Calculated properties

PBE+D3(BJ) gives orthorhombic GaB5N4P2 in #38 (at 4.5 gigapascals) a calculated band-gap energy of 0.58 eV.
BLYP predicts that monoclinic zirconia (+1.5% biaxial strain parallel to (001)) has a calculated band-gap energy of 3.65 eV. When unstrained ZrO2 (P21/c) is measured, the band gap is 5.5 eV.
DFT-PBEsol gives IrAgNiAl9 in P4mm a calculated band-gap energy of 0.00 eV.
WC gives orthorhombic IrPtO4 in #65 a calculated band-gap energy of 0.00 eV.
HSE06@PBE predicts that tetragonal ordered Cd0.5Zn0.5Te in #115 (biaxially strained by -3% in the (001) plane, cell otherwise fixed) has a calculated band-gap energy of 1.67 eV.
HSE06@PBE predicts that orthorhombic indium(I) iodide in #63 (uniaxially strained by -1.6% along [010]) has a calculated band-gap energy of 1.64 eV.
GW (G0W0 from PBE) gives zinc-blende boron antimonide a calculated band-gap energy of 1.19 eV.
mBJ predicts that trigonal lanthanum scandate in #156 has a calculated band-gap energy of 4.54 eV. As measured, LaScO3 (Pnma) has a band gap of 6.0 eV (onset of optical conductivity).
DFT-PBE gives MgZn3O4 in Amm2 a calculated band-gap energy of 1.26 eV. When Mg0.25Zn0.75O (alloy, wurtzite, P63mc) is measured, the band gap is 3.8 eV (film, 300 K, optical absorption).
HSEsol gives trigonal ZrSSe in #156 (in the SnSSe lattice) a calculated band-gap energy of 1.26 eV. As measured, ZrSSe (P-3m1) has a band gap of 1.46 eV (single crystal, n-type, approximate).
RPBE predicts that a freestanding sheet of ordered ScAsSe0.5S1.5Te has a calculated band-gap energy of 1.17 eV.
GW (G0W0 from PBEsol) gives monoclinic Ge2Si in #12 a calculated band-gap energy of 0.86 eV.